Calculated properties

## FeHfGe$_2$ (No. 55)
r2SCAN results
formation energy: -0.40 eV per atom

## ordered CuGaTe$_{0.5}$S$_{1.5}$ (No. 5)
an optimally tuned hybrid (PBE-based, with a spin-orbit correction) results
calculated lowest direct band gap minus fundamental band gap from the optimally tuned hybrid: 0.00 eV

## ZnNdGe (No. 194)
r2SCAN results
ρ: 7.18 g/cm3
energy relative to the most stable decomposition products: -85 meV atom⁻¹
electronic density of states at the Fermi level N(E$_F$): 0.30 per eV per atom

## ordered W$_{0.5}$Mo$_{0.5}$O$_3$ (No. 38), substitutional titanium impurity at the tungsten site (Ti$_{W}$)
r²SCAN, against HSE06's band edges results
donor depth below E$_c$: 1.31 eV
acceptor level above the VBM: 1.42 eV
depth of the defect's deepest level from the nearer band edge: 1.31 eV

## NbKS$_2$ (No. 194), neutral sulfur monovacancy (V$_{S}$), S-rich
r²SCANh results
defect formation enthalpy ΔH$_f$: 4.45 eV

## AlCu$_4$La (No. 65), hydrogen interstitial (H$_{i}$)
r2SCAN results
binding energy E$_b$ of one inserted H atom: 0.26 eV
V(host + one H atom) − V(host): 1.3 Å^3
change in total magnetization of the cell upon insertion of one H atom: 0.00 μB

## W$_2$Ti$_3$O$_{12}$ (No. 60), magnesium interstitial (Mg$_{i}$)
r²SCAN, against HSE06's band edges results
depth of the defect's deepest level from the nearer band edge: 0.54 eV

## Zn$_2$PtHf(311) (No. 225)
r2SCAN results
WF: 4.27 eV

## VAl$_2$O$_5$ (No. 63)
r²SCAN+U results
remark: the magnetic order is undecided
magnetic moment: 0.12 Bohr magnetons per atom

## GaIrTi$_6$ (No. 200)
PBEsol results
magnetic moment: 0.00 Bohr magnetons per atom

## Al$_5$Cu$_6$ (No. 35)
r2SCAN results
incompressibility: 132 GPa

## HfSmF$_7$ (No. 14)
r2SCAN results
incompressibility: 48 GPa

## Ga2SnTe (I-42d)
HSE06 results
calculated bandgap energy: 0.68 eV

## MnHfGe (No. 189)
r2SCAN results
formation energy: -0.63 eV per atom

## Nb2B3 (Cmcm), (170) surface
r2SCAN results
WF: 4.44 eV

## ZrTi2N4 (Cmcm)
HSE06 results
calculated bandgap energy: 0.00 eV

## Ba$_3$Si$_2$As$_4$ (No. 15)
r2SCAN results
V/N: 30.7 Å³/atom
measured: volume 30.00 Å³/atom (diffraction)

## Al$_2$SiTe(001) (No. 12)
r2SCAN results
ionization potential: 4.14 eV

## LaRbSe$_2$ (No. 166), neutral lanthanum monovacancy (V$_{La}$), La-rich
r²SCAN+rVV10 results
defect formation enthalpy ΔH$_f$: 9.35 eV

## BaNb$_2$O$_6$ (barium metaniobate) (No. 55)
r2SCAN results
calculated bandgap energy: 3.09 eV
measured: BaNb2O6 (C2221): band gap 3.84 eV (powder, diffuse reflectance)

## α-manganese molybdate(110)
r²SCAN+U results
surface energy: 0.26 J m⁻²

## ordered Mo$_3$Ge$_{0.25}$Si$_{0.75}$ (No. 47)
r2SCAN results
incompressibility: 262 GPa

## TaON (tantalum oxynitride) (No. 109)
the study of doping limits (r²SCAN+rVV10, against HSE06's band edges) results
p-type doping limit relative to the valence band maximum: 2.39 eV
n-type dopability limit below the conduction-band minimum (CBM): -0.18 eV

## Zr$_3$Pr$_2$O$_8$Cl$_2$ (No. 60)
the study of doping limits (r²SCAN, against HSE06's band edges) results
n-type dopability limit below the conduction-band minimum (CBM): 0.92 eV